Computed values

DFT (PBEsol) predicts that lanthanum thorium manganese carbide (LaTh2Mn3C6) [Amm2] (remark: the magnetic order is undecided) has a net moment of 0.00 μB per atom.

DFT (r2SCAN) gives gallium titanium nitride (GaTi3N2) [P6_3/mmc] a volume of 11.8 Å³ per atom.

DFT (r2SCAN) predicts that the (150) surface plane of YFeGeSi [Cmcm] has a surface energy of 1.01 J/m².

DFT (r2SCAN) predicts that Ba3Nb3HO8 [C2/m] has a net moment of 0.00 μB per atom.

DFT (r2SCAN) gives strontium bismuth oxide (Sr3BiO5) [P-1] a computed band gap of 1.51 eV.

DFT (r2SCAN) predicts that LiCaSeI [P63mc] has a shear modulus of 11 GPa and a Young's modulus of 28 GPa.

DFT (r2SCAN) gives gold ruthenium oxide (Au2RuO5) [Pnnm] a largest atomic moment of 0.63 μB, a magnetisation of 0.00 T and a lead of parallel spins over the best other order of -75 meV per magnetic atom.

r2SCAN+rVV10 predicts that Na2AlIO6 [Fm-3m] has an energy of formation of -1.62 eV per atom.

r2SCAN+rVV10 gives GeTeSe [Pbcn] a density of 5.03 g/cm³, an energy above competing phases of 17 meV/atom and a cohesive energy of 3.25 eV/atom. When GeTeSe (β) is measured, the density is 5.2 g/cm³ (after shock compression).

r2SCAN+rVV10 predicts that AgTaSb2S6 [P2_1/c] has a volume of 22.5 Å³ per atom.

DFT (r2SCAN) gives nickel molybdenum oxide (Ni2Mo3O8) [P6_3mc] a largest atomic moment of 1.64 μB, a magnetisation of 0.33 T and a lead of parallel spins over the best other order of 2 meV per magnetic atom. In the lab, it shows an ordered moment of 1.47 μB (hexagonal, polar honeycomb M2Mo3O8 type, single crystal, for Ni, 2 K, single-crystal neutron diffraction).

DFT (r2SCAN) gives Nb10V14GaSn7H2 [Pmmm] a density of 7.68 g/cm³, an energy above competing phases of 51 meV/atom and a states at Fermi level of 0.73 per eV per atom.

DFT (r2SCAN) predicts that manganese cobalt boride (MnCoB2) [Pmc2_1] has a shear modulus of 155 GPa and a Young's modulus of 387 GPa.

r2SCAN+U+rVV10 predicts that YNiO(PO4) [P-1] has a volume of 11.8 Å³ per atom.

DFT (r2SCAN) gives the Hf-Mn-Zn compound HfMnZn2 [Pmm2] a volume of 15.7 Å³ per atom.

DFT (r2SCAN) gives gallium tungsten nitride (Ga3WN5) [Cmc2_1] an energy of formation of -0.45 eV per atom.